Computed values

compound  symmetry  system  theory  result  expt.
Hg4In5Te  C2/m, #12  -  r2SCAN+rVV10  middle principal plasma frequency normalised by the highest 0.99; total solar absorptance of a smooth, flat surface 20 %; visible light transmittance of a film 10 nm thick 19 %; LSPR quality factor −ε′/ε″ (λ = 633 nm) 1.03; power reflection coefficient at 633 nm 78 %; variation of reflectance R with polarisation at 633 nm 3 points  -
orthorhombic PtGe  -  -  r²SCAN  B0 160 GPa  -
π-GdBO3  C2/c, #15  -  r²SCAN  average volume per atom 11.3 Å³ per atom  volume 11.34 Å³/atom (293 K, diffraction)
Hf4N  Pm-3m, #221  -  the Boltzmann equation for a metal (on r2SCAN's electron-phonon coupling, with PBEsol's spin-orbit correction)  r2SCAN electron mean free path at 300 K, including any spin-orbit correction 3.7 nm; phonon-limited electrical resistivity at 300 K (r2SCAN, including any spin-orbit correction) 35.88 μΩ·cm; 300 K resistivity of 8-nm-wide square nanowires from r2SCAN, corrected for spin-orbit interaction where applicable 46.6 μΩ·cm; Drude relaxation time at 300 K (r2SCAN, with any spin-orbit correction) 8.8 fs; resistivity anisotropy ρ_max/ρ_min (r2SCAN, with any spin-orbit correction) 1.00; lowest principal value of ρe-ph at 300 K from r2SCAN with any correction for spin-orbit interaction 35.88 μΩ·cm  -
NbNi8  I4/mmm  -  r2SCAN+rVV10  width of the hyperbolic energy window 0.00 eV; CIELAB chroma C*ab 2; CIE L* 85; color coordinate a* 1; b* component in CIE L*a*b* color space -1; minimum plasma energy over polarizations 4.10 eV  -
LuCo3Be2  P6/mmm  -  r2SCAN, for the best-conducting or the mean polarisation  lowest plasmon energy for the electric field along the most conductive direction or averaged over directions 7.50 eV  -
CaAl4O7  C2/c  -  r²SCAN  shear modulus of elasticity 49 GPa; Young modulus 129 GPa  -
SrGa12O19  P63mc  -  r²SCAN  phonon MFP at 50% of cumulative κL at 300 K from the Boltzmann transport equation with r2SCAN 3.4 nm; relative weight of four-phonon processes in the scattering of heat-conducting phonons at 300 K (r2SCAN Boltzmann transport) 9.8 %  -
Tl3AsS3  R3m  -  Slack's formula on r2SCAN+rVV10's elastic constants  κL (Slack, 300 K) 0.526 W/(m·K)  -
FeB  Cmcm, #63  -  r²SCAN  B0 256 GPa  FeB (Pnma): bulk modulus 248 GPa (powder, X-ray diffraction in a diamond anvil cell to 24 GPa)
Ba7Tl3O2  Cmmm  -  r2SCAN+rVV10  calculated E_gap 0.00 eV  -
Ba2ZnO3  C2/c, #15  element: O, site: O4  BSE on r2SCAN  Bethe-Salpeter exciton binding energy Eb of the first O 1s absorption peak 0.3 eV; O K-edge linear dichroism 1.22 Mb  -